ScOF [No. 59] by QSGW → computed E_gap 8.89 eV
Ti2LaKO6 [No. 38] by PBEsol (remark: doubtful) → effective mass of electrons 0.60 m_0
C18H8S4 [No. 14] by HSE06+D3 → cell parameter a 5.903 angstrom, b 7.931 angstrom, lattice constant c 31.03 angstrom, ρ_calc 1.613 g/cm^3, mean distance to the closest neighbouring atom 1.268 angstrom, β (conventional cell) 91.96 deg; vs expt.: a = 5.913, b = 7.854, c = 31.094 Å (single crystal, 296 K, single-crystal X-ray diffraction, on the paper's own axes)
Pd2Se3 [No. 166] by mBEEF → computed E_gap 0.00 eV
MoTi3Si2 [No. 164] by PBEsol → volume per atom 14.5 Å³ per atom
SnGaLiSe4 [No. 39] by HSE06 → energy difference ΔE with respect to the I-4 ordered configuration 49.62 meV atom⁻¹
L10 FeNi [P4/mmm], at 8 GPa by LDA → net magnetic moment μ 1.52 μ_B/atom; vs expt.: FeNi (alloy, Fm-3m) at ambient pressure: saturation moment per atom = 1.64 μB (magnetic induction)
Bi4Cu3Mg3 [No. 215] by PET-OMat-S (machine-learned potential) (remark: without LO-TO splitting) → ω_max(Γ) 183 cm⁻¹
Ga2Al2In2Te5Se [No. 8] by r2SCAN+D3(BJ) → computed E_gap 1.33 eV
PtSn4 [Ccce] by LDA → N(E) within ~0.2 eV of EF 0.328 states/eV per atom
Hg3SeTe2 [I-4m2] by PBEsol → volume per atom 32.7 Å³ per atom
Zr2Hf2CN3 [No. 156], biaxially strained by +3% in the (0001) plane by PBEsol → volume per atom 12.4 Å³ per atom